Simulation summary

rhombohedral KN2Ta (space group R-3m, #166) | HSE06 | calculated direct gap E_g^dir: 2.91 eV [experimental value: KN2Ta (Pbca): band gap 2.5 eV (powder, diffuse reflectance)]
tetragonal NbO4Y (space group I41/a, #88) | HSE06 | calculated direct gap E_g^dir: 5.64 eV [experimental value: NbO4Y (monoclinic fergusonite, C2/c): band gap 4.55 eV (powder, UV-vis diffuse reflectance)]
NaGe2N3 (space group Cmc21) | HSE06 | calculated direct gap E_g^dir: 4.19 eV
tetragonal BiClO (space group P4/nmm, #129) | HSE06 | calculated direct gap E_g^dir: 4.11 eV [experimental value: smallest direct gap 3.5 eV (298 K, optical absorption)]
orthorhombic FeSeSi (space group Pmn21, #31) | HSE06 | calculated direct gap E_g^dir: 1.52 eV
trigonal Cl6ThTl2 (space group P-3m1, #164) | HSE06 | calculated direct gap E_g^dir: 5.32 eV
Hf3HF11 (space group Ibam) | r2SCAN | calculated direct gap E_g^dir: 2.40 eV
trigonal Ca2Ga2O2Se3 (space group P-3m1, #164) | HSE06 | calculated direct gap E_g^dir: 0.64 eV
triclinic HgO3V (space group P-1, #2) | HSE06 | calculated direct gap E_g^dir: 3.04 eV
orthorhombic Cl3Rb (space group Pnma, #62) | HSE06 | calculated direct gap E_g^dir: 4.27 eV | mass per unit volume: 2.47 g/cm^3
AgScTe2 (space group R-3m) | HSE06 | calculated direct gap E_g^dir: 1.72 eV
monoclinic F7NNb2 (space group C2/m, #12) | HSE06 | calculated direct gap E_g^dir: 4.41 eV
zinc-blende MnTe | HSE06 | calculated direct gap E_g^dir: 2.79 eV [experimental value: MnTe (zincblende, F-43m): band gap 3.2 eV (film, metastable, MBE-grown)]
InS (space group I4/mcm) | HSE06 | calculated direct gap E_g^dir: 0.74 eV | mass per unit volume: 4.70 g/cm^3 | decomposition energy (negative if stable): 131 meV per atom [experimental value: InS (Pnnm): density 5.18 g/cm³; InS (orthorhombic, Pnnm): smallest direct gap 2.58 eV (single crystal, 10 K, optical absorption)]
β-Zn2P2O7 (space group C2/m) | HSE06 | calculated direct gap E_g^dir: 6.46 eV | mass per unit volume: 4.23 g/cm^3 | decomposition energy (negative if stable): 28 meV per atom [experimental value: Zn2P2O7 (α, C2/c): density 4.1 g/cm³ (directly measured density)]
monoclinic CFN2Sc (space group C2/c, #15) | HSE06 | calculated direct gap E_g^dir: 4.93 eV | mass per unit volume: 2.48 g/cm^3 | decomposition energy (negative if stable): 16 meV per atom
monoclinic Cl6PdZr (space group C2/m, #12) | HSE06+D3 | calculated direct gap E_g^dir: 2.80 eV | mass per unit volume: 3.40 g/cm^3
Pt(CN)2 (space group Cm) | HSE06 | calculated direct gap E_g^dir: 4.32 eV | calculated fundamental gap including spin–orbit effects: 3.89 eV
trigonal O6SbTiTl (space group P312, #149) | HSE06 | calculated direct gap E_g^dir: 3.21 eV
monoclinic Cs3O6Te2Tl (space group Cm, #8) | HSE06 | calculated direct gap E_g^dir: 3.33 eV | mass per unit volume: 5.11 g/cm^3 | decomposition energy (negative if stable): 20 meV per atom
famatinite-type Ga3InP4 | r2SCAN | calculated direct gap E_g^dir: 1.80 eV
triclinic Br4ClO3Y (space group P-1, #2) | HSE06 | calculated direct gap E_g^dir: 2.90 eV
LaPtSb (space group F-43m) | HSE06 | calculated direct gap E_g^dir: 0.78 eV
Cs3AuCN2 (space group Pmmm) | HSE06 | calculated direct gap E_g^dir: 2.63 eV